formula  symmetry  case  functional  remark  result  experimental value
YbB6 (ytterbium hexaboride)  #221  -  revPBE+D3  -  calculated bandgap 0.0 eV  band gap = 0.32 eV (cubic hexaboride (CsCl-type arrangement), single crystal, 30 K, ARPES with K-dosing and non-parabolic dispersion fits)
rock-salt NaCl  Fm-3m  -  RPBE  -  high-frequency relative permittivity 2.36  electronic permittivity = 2.25 (table mostly at 300 K)
Sr(NO3)2 (strontium dinitrate)  #205  -  rVV10  -  average volume per atom 13 A^3/atom  volume = 13.29 Å³/atom (173 K, diffraction)
BaGd2ZnO5  #62  -  r²SCAN  -  ΔHf -3.1 eV/atom  -
olivine-type Mg2GeSe4  -  -  RPBE  -  average volume per atom 26 A^3/atom  -
hübnerite (manganese tungsten oxide)  -  -  PBE+U  -  G_iso 45.7 GPa; E (polycrystalline average) 122 GPa; isotropic Poisson ratio ν 0.334; elastic tensor component C11 186 GPa; elastic tensor component C12 83.7 GPa; elastic tensor component C13 97.0 GPa  -
Li2B4O7  I41cd  -  RPBE  it relaxed far from the starting structure  K0 42 GPa  -
delafossite LaCuO2  #166  -  revPBE+D3  -  highest zone-center phonon frequency with LO-TO splitting 678 cm^-1  -
NaCl-type sodium iodide  -  on the r2SCAN+rVV10 structure  r2SCAN+rVV10 with independent particles and HSE06's gap, at long wavelengths  -  n 1.85; optical birefringence 0.000  refractive index = 1.74 (at 1000 nm)
SnP2S6  #146  -  LAK  -  ΔHf -0.4 eV/atom  -
spinel zinc thiochromite  -  -  B3LYP  the highest polar mode's  transverse optical phonon frequency at the Γ point 359 cm^-1  -
Tl2Hg3Te4  C2/c  -  PBE0  -  calculated min. direct gap 2.15 eV  optical gap = 0.9 eV (at an unstated temperature)
HgIn2Te4  I-42m  -  r2SCAN+D4  -  length of lattice vector a 6.234 angstrom; c-axis length 12.729 angstrom  a = 6.186, c = 12.37 Å (defect stannite)
NaSi3BO8  #2  -  MS2  -  K0 75 GPa  bulk modulus = 68.7 GPa (triclinic feldspar, B ordered in T1o, high-pressure powder X-ray diffraction)
cubic elpasolite Cs2KMnF6  -  -  DFT-LDA  -  average volume per atom 17 A^3/atom  -
rock salt strontium monosulfide  #225  -  revPBE+D3  of the electrons alone, at long wavelengths  n 2.15; optical birefringence 0.000  refractive index = 2.107 (at 589 nm, 298 K)